Simulation summary

Calculations on an Ag dopant on a Pd site (next to 6 Pd and 8 Sc) in tetragonal Sc₄RhPd₃ (P4/mmm) (1 in 12) with MACE-MPA-0 (machine-learned potential) yield a substitutional energy of 1.32 eV.
Calculations on a C dopant on a B site in rhombohedral Ca₂IrB (R3m) (1 in 13) with HSE06 yield a substitutional energy of 1.42 eV.
With MACE-MPA-0 (machine-learned potential), we obtain for the hexagonal Mn₅Ir (101̄0) surface (P6̄2m) (7.6 Å film) an E_surf of 2.55 J m-2.
With v2-sregTM, we obtain for the orthorhombic CdTe (110) surface (Pnma) (7.9 Å film) an ionization potential of 5.35 eV. In the lab, CdTe (F-43m) shows an ionisation energy of 5.8 eV ((110) face).
Calculations on a neutral Pt vacancy in orthorhombic FePt (Pmma) (32-atom cell) with r2SCAN yield a mean outward displacement of first-shell atoms from the defect site of -0.023 Å and a maximum atomic displacement in the host lattice of 0.130 Å.
Calculations on a neutral Zn self-interstitial in monoclinic Mg₂Zn₄S₃Se₃ (Pm) (24-atom cell, from the pure elements) with PET-OMAD-S (machine-learned potential) yield a defect formation energy of 2.61 eV.
Calculations on a nanosheet of monoclinic Ta₇Se₁₂ (C2/m) (2 layers) with r2SCAN yield a D(E) averaged from about 0.2 eV below to about 0.2 eV above EF of 0.445 states/eV per atom.
Calculations on the orthorhombic BaMnN₃ (100) surface (Cmcm) (6.2 Å film) with PBEsol yield a computed Eg of 0.00 eV.